Computed values

| Crystal | Symmetry | Case | Theory | Remark | Result | measured |
|---|---|---|---|---|---|---|
| SrCa<sub>2</sub>F<sub>6</sub> | No. 139 | uniaxially strained by +3% along [100] | GW (G₀W₀@PBEsol) | - | computed smallest direct gap 10.47 eV | - |
| NiCo2Ge | Fm-3m | - | SCAN | - | net moment 0.8 μB/atom | - |
| WO3 | Pm-3m | -0.8% biaxial strain in the (111) plane | DFT (PBEsol) | - | energy relative to the unstrained cell 1.922 meV/atom; mean in-plane stress, positive in tension -2.415 GPa | - |
| CuScTe2 | R-3m | - | PET-OMAD-S (machine-learned potential) | - | energy of formation -0.6 eV/atom | - |
| Cd<sub>3</sub>SeTe<sub>2</sub> | No. 21 | - | DFT (r2SCAN) | - | volume 29 Å³/atom | - |
| ordered Sn<sub>0.5</sub>Ge<sub>0.5</sub>F<sub>4</sub> | No. 12 | - | PBE+D3 | - | volume 13 Å³/atom | - |
| SiGe<sub>5</sub> | No. 119 | at p = 3 GPa | WC | - | computed smallest direct gap 0.411 eV | - |
| SnCl4 | C2/c | - | PBE+D3(BJ) | - | energy of formation -1.0 eV/atom | - |
| Ga<sub>3</sub>ScO<sub>6</sub> | No. 8 | (001) in-plane biaxial strain of -1.2% | DFT (PBEsol) | - | energy relative to the unstrained cell 3.307 meV/atom; mean in-plane stress, positive in tension -3.646 GPa | - |
| tetrachlorotitanium | No. 13 | at the lattice parameters of ZrCl<sub>4</sub> | PBE+D3(BJ) | - | static permittivity 7 | - |
| TiSi3O8 | P-3m1 | P3m1 order with 20% unlike pairs | DFT (r2SCAN) | doubtful: it includes the strain energy of another functional's geometry | energy of formation -3.0 eV/atom | - |
| CdZnSeTe | R3m | +1.5% uniaxial strain along [1-100] | HSE06@PBE | - | computed smallest direct gap 1.471 eV | - |
| Zr2N2S | P63/mmc | +1.5% shear strain between [1-100] and [11-20] | DFT (LDA) | - | static permittivity 22 | - |
| CuAu-I-type PdMn | - | - | rSCAN | not the ground state | net moment 2.3 μB/atom | - |
| lutetium orthoniobate | No. 115 | at p = 20 GPa | GW (G₀W₀@PBE) | doubtful: the step to a band edge, which was taken from another method's bands, may not hold here | computed band gap 0.4 eV | - |
| GeTiO<sub>4</sub> | No. 216 | -4.5% equibiaxial strain in (001), other strain components zero | DFT (PBE) | - | mean distance to the nearest neighbour 1.708 Å; shortest distance from Ti to its first shell of neighbours 1.755 Å; longest distance from Ti to its first shell of neighbours 1.755 Å | - |
| Ba<sub>2</sub>CaCl<sub>6</sub> | No. 139 | - | DFT (PBE) | - | lattice constant a 5.259 Å; lattice constant c 20.04 Å; density 3.161 g/cm³; mean distance to the nearest neighbour 2.871 Å | - |
| SiC | P-6m2 | - | vdW-DF-cx | - | elastic constant C33 42.25 GPa; elastic constant C44 15.13 GPa; Poisson's ratio (Hill average) 0.238 | SiC (α, P63mc): Poisson's ratio = 0.19 (ceramic) |
| Si<sub>2</sub>As<sub>3</sub>PO<sub>14</sub> | No. 1 | (001) in-plane biaxial strain of +2% | DFT (PBE) | - | hole mass (harmonic mean over directions) 2.353 m_e | - |
| CuZnSe<sub>2</sub> | No. 160 | - | DFT (PBE) | - | density of states within about 0.2 eV of the Fermi level 0.523 states/eV per atom; mean Fermi velocity 4.214 10⁵ m/s | - |
| Y3GaN4 | P3m1 | - | PET-MAD-S 1.6 (machine-learned potential) | doubtful: it relaxed to a cell whose proportions differ from the given one's by over 8% | volume 16 Å³/atom | - |
| La<sub>8</sub>Te | No. 189 | (11-20) in-plane biaxial strain of +1.5% | PET-OMat-S (machine-learned potential) | - | energy relative to the unstrained cell 2.293 meV/atom; mean in-plane stress, positive in tension 0.659 GPa | - |
| cubic disilver oxide | - | - | MACE-MPA-0 (machine-learned potential) | - | volume 19 Å³/atom | volume = 17.98 Å³/atom (diffraction) |
| ordered Hf<sub>0.5</sub>Zr<sub>0.5</sub>S<sub>2</sub> | No. 12 | - | HSE06@PBE | - | computed smallest direct gap 1.676 eV | - |
| ordered Sb<sub>2</sub>Se<sub>1.5</sub>Te<sub>1.5</sub> | No. 8 | - | DFT (LDA) | - | volume 28 Å³/atom | - |
| InAlS3 | R3c | - | DFT (PBEsol) | - | volume 19 Å³/atom | - |
| Nb<sub>2</sub>CuAl | No. 47 | (001) in-plane biaxial strain of +1% | DFT (PBEsol) | - | density of states within about 0.2 eV of the Fermi level 0.690 states/eV per atom; energy relative to the unstrained cell 2.111 meV/atom; mean in-plane stress, positive in tension 2.284 GPa | - |
| TiPt<sub>2</sub>S<sub>6</sub> | No. 164 | - | PET-MAD-S 1.6 (machine-learned potential) | doubtful: it includes the strain energy of another functional's geometry | energy of formation -0.8 eV/atom | - |
| ZnSnO2 | P4mm | - | PBE+D3(BJ) | doubtful | lattice constant c 4.441 Å | - |
| rhombohedral potassium metaniobate | No. 160 | - | DFT (r2SCAN) | doubtful | computed smallest direct gap 3.631 eV | - |
| Ag<sub>3</sub>Sn | No. 139 | - | DFT (r2SCAN) | - | volume 19 Å³/atom | Ag3Sn (Pmmn): volume = 18.49 Å³/atom (diffraction) |
| ε-HfH2 | I4/mmm | - | DFT (PBEsol) | - | density of states within about 0.2 eV of the Fermi level 0.167 states/eV per atom; mean Fermi velocity 5.185 10⁵ m/s; shear modulus (Hill average) 34.82 GPa; Young's modulus (Hill average) 97.30 GPa; elastic constant C11 257.6 GPa; elastic constant C12 114.5 GPa | - |